First-principles data

DFT-HSE06 run on KScS2 (P6_3/mmc, #194) finished: calculated VBM–CBM gap = 2.8 eV
DFT-PBEsol run on CaBSbO5 (P3121) finished: electron effective mass m* = 0.48 mₑ
DFT (LDA) run on AgBa2Fe2N3 (Cc) (remark: doubtful: it includes the strain energy of another functional's geometry) finished: formation energy per atom = -0.7 eV atom⁻¹
TASK run on YAgSe2 (C2/m, #12) (remark: doubtful) finished: electron effective mass m* = 0.99 mₑ
DFT-PBEsol run on CeSeF (P4/nmm, #129), fixed CeSF cell finished: reflectance at 589 nm = 26.93 %, index of refraction at 589 nm = 2.993, imaginary refractive index (589 nm) = 0.664, index of refraction at 193 nm = 2.536, imaginary refractive index (193 nm) = 2.185
DFT-HSE06 run on TaIrCoCu (F-43m, #216) finished: calculated VBM–CBM gap = 0.0 eV
DFT-PBEsol run on UPd2Si2 (I4/mmm), +3.6% biaxial strain in the (001) plane (remark: doubtful: the result may have an error that comes from the set-up or the analysis) finished: maximum spin magnetic moment on a single atom = 1.965 Bohr magnetons [measured: unstrained UPd2Si2 (I4/mmm): ordered moment 1.96 μB (powder, for U, 4.2 K, neutron diffraction)]
DFT-PBEsol run on Mn2Li3Au3 (Pmmm, #47) (remark: not the ground state) finished: formation energy per atom = -0.1 eV atom⁻¹